Computed values

formula  symmetry  case  experimental value  functional  remark  result
LuScGe2O7  No. 5  -  -  hybrid DFT (HSE06)  -  calculated energy band gap 5.94 eV
Br2ICl  No. 12  biaxially strained by +3% in the (001) plane  -  HSE06+D3  -  maximum distance from Br to its first-shell neighbors 2.714 Å; lattice strain Δd/d0 of the (001) planes -2.610 %
BaSrBiF (barium strontium bismuth fluoride)  No. 129  -  -  DFT (LDA)  -  electron effective mass m* 0.58 m₀
RbCsMgBrCl3  I4mm  +1% biaxial strain in the (001) plane  -  LAK  -  calculated lowest direct band-gap energy E_dir 5.366 eV
Fe7Al2 intermetallic  No. 164  +3.6% biaxial (0001) strain at constant perpendicular cell length  -  DFT (r2SCAN)  without LO-TO splitting  top zone-centre optical mode 328 cm^-1
Pb2CdSnTe4  R3m  -  -  PET-OMat-S (machine-learned potential)  -  G_VRH 10.92 GPa; E_VRH 29.46 GPa; C11 49.18 GPa; C12 30.12 GPa; C13 23.99 GPa; C33 41.57 GPa
Sn2S3Te  No. 156  -  -  SevenNet-0 (machine-learned potential)  doubtful: it includes the strain energy of another functional's geometry  formation energy from the elements -0.29 eV atom⁻¹
GaAlO2 (gallium aluminum oxide)  No. 166  ε = +2.4% along [1-100], all other strain components zero  -  DFT (PBEsol)  -  minimum optical phonon frequency ω_min at the Γ point (imaginary modes negative) 103.7 cm^-1
Au2PdSn intermetallic  No. 160  -  -  PET-OMAD-S (machine-learned potential)  without LO-TO splitting  top zone-centre optical mode 181 cm^-1
Rb2BiOF5  I4mm  -  -  DFT (LDA)  doubtful: it includes the strain energy of another functional's geometry  formation energy from the elements -2.31 eV atom⁻¹
Au  Fm-3m  -  volume = 16.88 Å³/atom (293 K, diffraction)  WC  -  volume 17.3 Å³/atom
MgLa3Y2 intermetallic  No. 123  uniaxial strain ∥ [110]: +1.5%  -  DFT (PBEsol)  -  volume 32.1 Å³/atom
MgZrGa2  P4/mmm  -  -  DFT (PBEsol)  -  minimum optical phonon frequency ω_min at the Γ point (imaginary modes negative) 131.8 cm^-1; phonon-limited basal-plane resistivity at 300 K 9.257 μΩ cm; phonon contribution to the c-axis resistivity at 300 K 7.864 μΩ cm; λ 0.212; 300 K electron mean free path 17.40 nm
CrCuTe4 (chromium copper telluride)  No. 10  +3% biaxial (100) strain at constant perpendicular cell length  -  DFT (PBEsol)  -  near-Fermi-level density of states (DOS, window half-width ≈ 0.2 eV) 0.403 states/eV per atom; spin polarisation in the vicinity of the Fermi level -35.51 %; highest spin moment of any atom 2.762 Bohr magnetons; strain energy per atom 13.31 meV per atom; average in-plane stress (σxx + σyy)/2 (tensile > 0) 2.703 GPa
Al2B3P4Sb  No. 160  -  -  DFT (LDA)  -  formation energy from the elements -0.14 eV atom⁻¹
Nb2CrRu intermetallic  No. 225  -  -  DFT (r2SCAN)  -  near-Fermi-level density of states (DOS, window half-width ≈ 0.2 eV) 0.404 states/eV per atom; G_VRH 97.36 GPa; E_VRH 257.3 GPa; C11 451.3 GPa; C12 134.5 GPa; C44 69.52 GPa
BeCuAgGeS4  No. 82  -  -  DFT (LDA)  doubtful: it includes the strain energy of another functional's geometry  formation energy from the elements -0.52 eV atom⁻¹
Ag2Cu intermetallic  No. 123  -  -  hybrid DFT (HSE06)  -  calculated energy band gap 0.00 eV
L12 FePd3  -  -  -  EAM (force field)  -  highest zone-center phonon frequency of the computed cell 238.8 cm^-1
HfTaTi2N4  Pmm2  -  -  hybrid DFT (HSE06)  -  calculated energy band gap 0.00 eV
HfTiGe2O8  No. 8  -  -  HSE03  -  calculated energy band gap 4.33 eV
tetragonal YC2  No. 139  -  -  hybrid DFT (HSE06)  without LO-TO splitting  top zone-centre optical mode 1720 cm^-1
AgCu3In2 intermetallic  No. 156  -  -  PET-OMat-S (machine-learned potential)  -  formation energy from the elements 0.19 eV atom⁻¹
BSi2As  No. 122  cell parameters taken from BSi2P  -  hybrid DFT (HSE06)  -  calculated energy band gap 0.53 eV